{"formula": "YV₆Sn₄Ge₂", "sg": "P6/mmm", "xc": "r2SCAN meta-GGA", "Fermi-level DOS projected onto Y 4d orbitals (per eV per Y atom)": 0.36, "Fermi-level DOS projected onto V 3d orbitals (per eV per V atom)": 0.77, "Fermi-level DOS projected onto Sn 5s orbitals (per eV per Sn atom)": 0.009, "Fermi-level DOS projected onto Sn 5p orbitals (per eV per Sn atom)": 0.13, "Fermi-level DOS projected onto Ge 4s orbitals (per eV per Ge atom)": 0.004, "Fermi-level DOS projected onto Ge 4p orbitals (per eV per Ge atom)": 0.086}
{"formula": "Mn₂InCr₃Se₈", "sg": "R3̄m", "xc": "r2SCAN meta-GGA", "saturation magnetisation μ_0M_s [T]": 0.70}
{"formula": "NaScP₂O₇", "sg": "P2₁/c", "xc": "r2SCAN meta-GGA", "volume per atom [Å^3/atom]": 12.8, "experimental value": "volume 13.09 Å³/atom (293 K, diffraction)"}
{"formula": "K₃MgV₂F₉", "sg": "P3̄m1", "xc": "r²SCAN+U", "E above hull [meV/atom]": 0.0, "ρ_calc [g/cm3]": 3.37}
{"formula": "Cs₂EuCl₅", "sg": "Pnma", "xc": "r²SCAN+rVV10", "μ_Eu [μB]": 6.12}
{"formula": "MnCrVO₄", "sg": "Imma", "xc": "r²SCAN+U", "ρ_calc [g/cm3]": 4.81}
{"formula": "MgSc₂NbN₄", "sg": "P2/m", "xc": "r2SCAN meta-GGA", "density of electronic states at εF [per eV per atom]": 0.16}
{"formula": "Cu2Co3O8", "sg": "P-1", "xc": "HSE06 hybrid DFT", "calculated minimum direct band gap [eV]": 0.79}
{"formula": "Rb₂Ga₄O₇", "sg": "P3̄1m", "xc": "r2SCAN meta-GGA", "density of states effective mass for electrons [mₑ]": 0.30, "conduction-band effective DOS at 300 K [cm^-3]": 4.1e+18, "energy offset of the second conduction band from the first [eV]": 3.22, "hole effective mass [mₑ]": 2.8, "density-of-states mass md* for holes [mₑ]": 15, "effective density of states in the valence band at 300 K [cm^-3]": 1.4e+21}
{"formula": "TiNb3Ru4", "sg": "P4/mmm", "xc": "r2SCAN meta-GGA", "minimum titanium–ruthenium bond distance d_min [Å]": 2.65, "minimum niobium–ruthenium bond distance d_min [Å]": 2.66}
{"formula": "MgCdBr₄", "sg": "R3̄m", "xc": "r²SCAN+rVV10", "minimum magnesium–bromine bond distance d_min [Å]": 2.69, "minimum cadmium–bromine bond distance d_min [Å]": 2.77}
{"formula": "Y2PdSn", "sg": "P21/m", "xc": "r2SCAN meta-GGA", "lightness in the CIE L*a*b* color space": 77, "a* (CIELAB colour)": -1, "colour coordinate b*": 13, "C*": 13}
{"formula": "Fr2NpO3", "sg": "Cmc21", "xc": "r²SCAN+rVV10", "electron effective mass me* along the c direction [mₑ]": 2.5}
{"formula": "Ta4MoSe10", "sg": "Cm", "xc": "r²SCAN+rVV10", "minimum tantalum–selenium bond distance d_min [Å]": 2.52, "minimum molybdenum–selenium bond distance d_min [Å]": 2.57}
{"formula": "InGa", "sg": "C2/m", "xc": "r2SCAN meta-GGA", "energy width ΔE of the hyperbolic window [eV]": 0.00, "average imaginary part of the interband relative permittivity (800–2500 nm)": 55}
{"formula": "Ca₃Ga₃NbSi₂O₁₄", "sg": "P321", "xc": "GW (G₀W₀@r²SCAN)", "calculated E_gap [eV]": 6.22}